Simulation summary

Experimentally, AuAl2 (Fm-3m) has a volume of 18.00 Å³/atom (diffraction). According to PET-OMAD-S (machine-learned potential), purple gold (AuAl2) has a volume per atom of 18.0 A^3/atom.